[DFT (LDA)] ordered GeSe0.5Te0.5, 2D form, uniaxial strain εxx = +1.5%, x ∥ shortest lattice vector: reciprocal of the direction-averaged inverse hole effective mass = 0.122 m_e, strain energy Es = 1.216 meV/atom, uniaxial membrane stress (negative in compression) = 0.653 N/m
[Stillinger-Weber (force field)] HgCd4S3Se2 (space group Imm2) (remark: without LO-TO splitting): ω_max(Γ) = 371 cm⁻¹
[DFT-r2SCAN] LaZnAl2Si (space group No. 107): volume per atom = 19.4 Å³/atom
[DFT-r2SCAN] fergusonite LuNbO4 (space group No. 15), ε_[010] = +1%, uniaxial: volume per atom = 11.9 Å³/atom
[DFT-HSE06] Rb2CuAuCl2Br4 (space group No. 139), pressure: 1.5 GPa: a = 7.426 Å, unit cell dimension c = 10.55 Å, density = 4.692 g/cm^3, ⟨dNN⟩ = 2.620 Å, change in cell volume = -8.903 %
[DFT-r2SCAN] FeCo3Pt2Ni2 (space group No. 115), pressure: 4 GPa: volume per atom = 12.0 Å³/atom
[HSE06+D3(BJ)] As2Se3 (space group No. 164): volume per atom = 21.9 Å³/atom [experiment: As2Se3 (P21/c): volume 25.62 Å³/atom (diffraction)]
[GLLB-SC] KTlO (space group No. 12), +1.6% [100] uniaxial strain, lateral dimensions fixed: computed min. direct gap = 3.425 eV
[DFT-HSE06] CoCuSn6 (space group No. 148): density of electronic states g(E) within roughly 0.2 eV on either side of the Fermi level = 0.454 states/eV per atom
[DFT-r2SCAN] Hg2Cd3Se4Te (space group Imm2): volume per atom = 30.4 Å³/atom
[TASK] SrSiO3 (space group No. 221), (001) in-plane biaxial strain of -1%: average electron effective mass = 0.37 m_e
[PET-OMat-S (machine-learned potential)] Fe2AlGe (space group I4/mmm): aggregate shear-wave velocity VS = 3.531 km/s, Debye temperature (elastic) = 514.7 K
[DFT-PBEsol] NbCu3Al8 (space group No. 21), pressure: 12 GPa: volume per atom = 14.3 Å³/atom
[r2SCAN+rVV10] VCl3 (space group No. 148): a = 5.990 Å, unit cell dimension c = 17.16 Å, density = 2.938 g/cm^3, ⟨dNN⟩ = 2.377 Å [experiment: a = 6.01, c = 17.34 Å (single crystal), density 2.82 g/cm³ (293 K, pyknometry)]
[rVV10+U] LaMnSbO6 (space group No. 149), (0001) in-plane biaxial strain of -1%: net spin moment = 0.33 μ_B/atom
[MACE-MPA-0 (machine-learned potential)] InAlO3 (space group R3c): volume per atom = 10.6 Å³/atom